Simulation summary

trigonal CdZn<sub>5</sub>S<sub>3</sub>Se<sub>3</sub> (space group P3m1); PBEsol; formation energy: -0.70 eV per atom
cubic BaF2 (space group Fm-3m), -0.8% biaxial strain in the (110) plane; HSE06; calculated smallest direct gap: 8.918 eV [measured: unstrained BaF2 (Fm-3m): smallest direct gap = 11.0 eV (far-UV reflectance)]
Na3As-type sodium antimonide; PBEsol (remark: without LO-TO splitting); highest zone-center phonon frequency: 204 cm⁻¹
cubic Be<sub>4</sub>Te<sub>3</sub>O (space group P-43m); r²SCAN; lattice constant a: 5.214 Å; density: 5.094 g/cm³; mean distance to the nearest neighbour: 2.046 Å
monoclinic ordered Ba<sub>0.5</sub>Sr<sub>1.5</sub>MgSb<sub>0.5</sub>As<sub>1.5</sub> (space group Cm); HSE06; calculated band gap: 1.37 eV
In5Ga2As7 (space group R3m); PBE0; calculated band gap: 0.95 eV
hexagonal BaPtSb (space group P-6m2); PBEsol; formation energy: -0.93 eV per atom
orthorhombic Mg<sub>3</sub>NbN<sub>3</sub> (space group Cmcm); r²SCAN; elastic Debye temperature: 527.9 K
AgInSSe (space group Cc); r²SCAN; mean electron effective mass: 0.10 electron masses
trigonal Lu<sub>2</sub>AuCuGe<sub>2</sub> (space group P3m1), fixed Y<sub>2</sub>AuCuGe<sub>2</sub> cell; HSE06; calculated band gap: 0.00 eV
cubic TiPtSi (space group F-43m); HSE06; calculated smallest direct gap: 2.666 eV
rhombohedral ordered TiPtGe<sub>0.5</sub>Sn<sub>0.5</sub> (space group R3m); MGGAC; calculated band gap: 0.94 eV
tetragonal AgHg<sub>2</sub>AlTe<sub>4</sub> (space group I-42m), pressurized to 6 GPa; PET-OMat-S (machine-learned potential) (remark: without LO-TO splitting); highest zone-center phonon frequency: 336 cm⁻¹
hexagonal SnFe<sub>3</sub>Ge<sub>2</sub> (space group P6/mmm); PBEsol; transverse speed of sound in a polycrystal: 2.940 km/s; elastic Debye temperature: 400.8 K
cubic Eu<sub>2</sub>FeH<sub>6</sub> (space group Fm-3m), (001) plane strained biaxially by -1%; MACE-MPA-0 (machine-learned potential) (remark: without LO-TO splitting); highest zone-center phonon frequency: 1625 cm⁻¹
Pb2AcNaSe3S (space group No. 71); r²SCAN; mean electron effective mass: 0.16 electron masses